First-principles data

formula, symmetry, system, theory, remark, result, experimental value
HgHCl, P1, -, r2SCAN50, -, calculated band gap 4.96 eV, -
HfTaW2Mo4, P4/mmm, -, AM05, -, cell volume per atom 16.0 Å3/atom, -
gallium sesquiselenide, I41md, "biaxial ε∥ = -1.2%, (001) plane", PBEsol, -, static dielectric constant ε0 9.0, -
Rb2LiYF6, Fm-3m, -, PBEsol, -, wavenumber of the lowest-lying optical phonon at the Brillouin zone centre (negative if imaginary) 61.95 cm⁻¹, -
NaAlS2, C2, -, PBEsol, -, polycrystalline transverse sound velocity 1.873 km s⁻¹; Debye characteristic temperature from elastic data 196.0 K, -
Ti6P, P-31m, -, HSE06, -, formation enthalpy -0.30 eV atom⁻¹, -
AlGaTe5, I-4, -, r²SCAN, -, electron effective mass m* 0.43 m_0, -
In3N2P, I-4m2, -, HSE06, -, electronic DOS in a window of about ±0.2 eV centered on the Fermi energy 0.092 states/eV per atom, -
Sc2TiGeN, P4/mmm, -, HSE06, -, calculated band gap 0.00 eV, -
beta-gallium monotelluride, -, under uniaxial strain of -1.2% in the [1-100] direction, rVV10, without LO-TO splitting, highest-frequency Γ mode without LO–TO splitting 267 cm⁻¹, "GaTe (P63/mmc): highest zone-centre phonon 287 cm⁻¹ (by Raman spectroscopy, on a film)"
MoPd4, R-3m, "biaxial ε∥ = +1.5%, (0001) plane", HSE06, -, electronic DOS in a window of about ±0.2 eV centered on the Fermi energy 0.825 states/eV per atom; ΔE vs. the undeformed cell 8.063 meV atom⁻¹; avg. in-plane stress (+ = tension) 5.435 GPa, -
In3AlAs2Sb2, Cmm2, -, HISS+SOC, -, calculated band gap 0.71 eV, -
BeCdSi2As4, I-4, -, r²SCAN, without LO-TO splitting, highest-frequency Γ mode without LO–TO splitting 472 cm⁻¹, -
aluminum(III) oxide, R-3, -, HSE06, -, calculated band gap 7.90 eV, "Al2O3 (corundum, R-3c): band gap 9.1 eV (300 K, normal-incidence specular reflectance)"
LiIrBi2O6, R3, -, optB86b-vdW, -, electronic DOS in a window of about ±0.2 eV centered on the Fermi energy 0.452 states/eV per atom, -
Ag2InBS4, I-4, "biaxial ε∥ = +3%, (001) plane", QSGW, -, calculated Eg^dir 2.835 eV, -
Mg2YZn4, I4/mmm, -, PET-OMAD-S (machine-learned potential), -, bulk modulus B 61 GPa, -
GaSb, Fm-3m, -, HSE06, -, calculated band gap 0.00 eV, "GaSb (phase not stated): band gap 0.7 eV (single crystal, 298 K, E0 transition, optical measurement)"
LaScSe2O2, Aea2, -, MACE-MPA-0 (machine-learned potential), -, maximum phonon frequency at Γ (simulation cell) 507.8 cm⁻¹, -
Ir3Cu, R-3m, -, r²SCAN, -, C13 174.6 GPa; C33 526.8 GPa; C44 126.9 GPa; Poisson's ratio νH in the Hill approximation 0.274; aggregate compressional wave velocity VP 5.226 km s⁻¹; polycrystalline transverse sound velocity 2.916 km s⁻¹, -
LaGeN2F, Cmcm, under uniaxial strain of -2.4% in the [100] direction, HSE06, without LO-TO splitting, highest-frequency Γ mode without LO–TO splitting 996 cm⁻¹, -
SrZn2Pd3, P6/mmm, -, HSE06, -, Debye characteristic temperature from elastic data 297.6 K, -
Pb3CdSnS5, R3m, +0.5% uniaxial strain along [0001], r²SCAN, -, ΔE vs. the undeformed cell 0.117 meV atom⁻¹; uniaxial stress (tension positive) 0.303 GPa, -
KInS, P21/m, "biaxial ε∥ = +1%, (001) plane", LDA, -, calculated band gap 0.79 eV, -